DFT results

crystal & symmetry & case & method & remark & result & observed \\
\hline
CsCl-type CrFe & - & SL with (m, n) = (1, 1) & PBEsol & - & Young's modulus (Voigt–Reuss–Hill average) 155.2 GPa; Voigt-Reuss-Hill Poisson ratio ν_VRH 0.398 & - \\
Fe2Co4MnNi & P4/mmm & SL with (m, n) = (1, 1) & PBEsol & doubtful & N(E) within ~0.4 eV of EF 1.044 states/eV per atom; spin polarisation near the Fermi level -26.57 %; largest atomic spin magnetic moment 2.527 μB & - \\
fluorite-type strontium chloride & - & - & PBE & - & isotropic shear modulus μ (Hill approximation) 13.39 GPa; Young's modulus (Voigt–Reuss–Hill average) 35.57 GPa; stiffness matrix element C11 67.77 GPa; stiffness matrix element C12 17.96 GPa; stiffness matrix element C44 8.60 GPa; Voigt-Reuss-Hill Poisson ratio ν_VRH 0.329 & shear modulus = 14.69 GPa (fluorite, 300 K, Hill average from single-crystal constants, resonance), C11 = 70.2 GPa (195 K, ultrasonic pulse echo), C12 = 16.4 GPa (195 K, ultrasonic pulse echo), C44 = 9.45 GPa (fluorite, single crystal, 300 K, ultrasonic), Poisson's ratio = 0.327 (fluorite, single crystal, 298 K, isotropic Hill average from single-crystal elastic constants, Brillouin scattering) \\
cubic Laves phase YNi2 & - & - & PBEsol & - & formation enthalpy -0.4 eV atom⁻¹ & - \\
TaS2 (tantalum disulfide) & - & two-dimensional crystal, bilayer, one layer rotated by 180°, S at the hollow site & PBE+D3(BJ) & - & a 3.306 Å; average nearest-neighbor distance ⟨dNN⟩ 2.470 Å; thickness between the outermost atoms 9.034 Å; vertical separation of the two layer centers 5.889 Å & - \\
MgCdCl4 & C2/m & - & PBE+D3(BJ) & - & average distance d_avg from Mg to the 6 nearest atoms 2.523 Å & - \\
GdPtBi & F-43m & - & PBE & - & mean atomic volume 26 A^3/atom & - \\
PtPdSe4 & P2/m & - & PBE & - & N(E) within ~0.4 eV of EF 0.351 states/eV per atom & - \\